According to HSE06+D3, SrSiP2 [I4/mcm] has an average volume per atom of 20.0 A^3/atom.

According to DFT (r2SCAN), KNaRhH5 [Pmmm] has an average volume per atom of 13.2 A^3/atom.

When SiC (R3m) is measured, the volume is 10.33 Å³/atom (diffraction). At the r2SCAN+rVV10 level, silicon carbide [R-3m, No. 166] shows an average volume per atom of 18.1 A^3/atom.

According to r2SCAN+rVV10, Bi2Pb5O4F8 [I4/mmm, No. 139] has an average volume per atom of 16.9 A^3/atom.

Experiment gives SbF3 (Ama2) a volume of 16.76 Å³/atom (diffraction). According to HSE06+D3, SbF3 [Imm2] has an average volume per atom of 16.4 A^3/atom.

At the DFT (r2SCAN) level, the lithium zirconium arsenide LiZrAs [Pnma, No. 62] shows an average volume per atom of 16.9 A^3/atom.

At the r2SCAN+rVV10 level, CsAlGeTe3 [Cmcm] shows an average volume per atom of 34.6 A^3/atom.

At the hybrid DFT (HSE06) level, lead indium niobate [Cm, No. 8] shows an average volume per atom of 14.4 A^3/atom.